DFT results

intermetallic Co$_2$GaSn (Fm$\bar{3}$m, No. 225)
functional: DFT-r2SCAN
maximum on-site magnetic moment: 0.89 μ_B
J$_s$: 0.33 T
modulus of the electron spin polarization P(E$_F$): 19 %
energy by which FM order is favored over the best competing order: 57 meV per magnetic atom

Au$_3$PTe$_4$ (Pmn2$_1$, No. 31)
functional: DFT-HSE06
remark: without spin-orbit coupling
calculated band gap: 0.00 eV

YScO$_2$(O$_2$) (Cm, No. 8)
functional: DFT-r2SCAN
magnetic moment per atom: 0.00 μB/atom

(010)-oriented intermetallic ReCoBe surface (Imma, No. 74)
functional: DFT-r2SCAN
workfunction: 4.26 eV

Na$_2$ZnGe (sodium zinc germanide) (Cmcm, No. 63)
functional: DFT-r2SCAN
crystal density: 3.35 g/cm^3
formation energy ΔE$_{cp}$ relative to the most competing phases: -44 meV per atom
cohesive energy E$_c$: 2.08 eV per atom
DOS at the Fermi level: 0.06 per eV per atom

Ca3Sn (Pm-3m)
functional: DFT-r2SCAN
crystal density: 3.18 g/cm^3
formation energy ΔE$_{cp}$ relative to the most competing phases: 53 meV per atom
cohesive energy E$_c$: 2.90 eV per atom
DOS at the Fermi level: 0.09 per eV per atom

CuMg2InSe4 (Cm)
functional: r2SCAN+rVV10
crystal density: 4.48 g/cm^3
formation energy ΔE$_{cp}$ relative to the most competing phases: 45 meV per atom
cohesive energy E$_c$: 3.61 eV per atom

La$_5$AgS$_8$ (lanthanum silver sulfide) (I$\bar{4}$, No. 82)
functional: DFT-HSE06
calculated band gap: 2.44 eV

Gd$_2$Mo$_3$O$_{12}$ (gadolinium molybdenum oxide) (C2/c, No. 15)
functional: r2SCAN+U
remark: the magnetic order is undecided
maximum on-site magnetic moment: 6.88 μ_B
J$_s$: 0.70 T
energy by which FM order is favored over the best competing order: 0.0 meV per magnetic atom

BaNiH3 (P63/mmc)
functional: DFT-r2SCAN
rigidity modulus: 28 GPa
Young's modulus E: 73 GPa

Bi12GeO20 (I23)
functional: DFT-r2SCAN
atomic volume: 16.0 Å3/atom
measured: volume = 15.82 Å³/atom (diffraction)

Mg$_3$HgTe$_4$ (magnesium mercury telluride) (P$\bar{4}$3m, No. 215)
functional: DFT-r2SCAN
magnetic moment per atom: 0.00 μB/atom

β-Li3PO4 (Pmn21)
functional: DFT-HSE06
calculated band gap: 8.01 eV
measured: Li3PO4 (γ, Pnma): band gap = 8.0 eV (single crystal)

K$_3$GaF$_6$ (potassium gallium fluoride) (Fm$\bar{3}$m, No. 225)
functional: DFT-HSE06
calculated band gap: 8.41 eV

Zn$_2$TeSe (P$\bar{4}$m2, No. 115)
functional: HSE06+D3
E$_{form}$: -0.66 eV per atom

Cu$_3$NiCr$_8$S$_{16}$ (copper nickel chromium sulfide) (R3m, No. 160)
functional: DFT-r2SCAN
atomic volume: 17.0 Å3/atom

Na$_2$SrSiS$_4$ (I$\bar{4}$2m, No. 121)
functional: diffusion Monte Carlo on cohesion (with LDA's fixed nodes, against r2SCAN)
diffusion Monte Carlo correction to the cohesive energy: -0.02 eV per atom

Ag$_2$SiO$_3$ (P2$_1$2$_1$2$_1$, No. 19)
functional: r2SCAN+rVV10
incompressibility: 102 GPa

(011)-oriented gamma-orthorhombic B surface
functional: DFT-r2SCAN
E$_{surf}$: 2.59 J/m^2

MgMn$_6$P$_4$ (magnesium manganese phosphide) (P$\bar{6}$m2, No. 187)
functional: DFT-r2SCAN
E$_{form}$: -0.57 eV per atom

Bi$_2$Zr$_2$O$_7$ (bismuth zirconium oxide) (Fd$\bar{3}$m, No. 227)
functional: DFT-HSE06
calculated band gap: 4.04 eV
measured: Bi2Zr2O7 (defect fluorite, Fm-3m): band gap = 2.27 eV (powder, UV-Vis-NIR diffuse reflectance)

ZnSnAsP (I2$_1$2$_1$2$_1$, No. 24)
functional: DFT-HSE06
magnetic moment per atom: 0.00 μB/atom

cubic ZrV$_2$O$_7$ (Pa$\bar{3}$, No. 205)
functional: DFT-HSE06
atomic volume: 17.6 Å3/atom

intermetallic Ba$_2$Pb (Pnma, No. 62)
functional: DFT-r2SCAN
atomic volume: 45.4 Å3/atom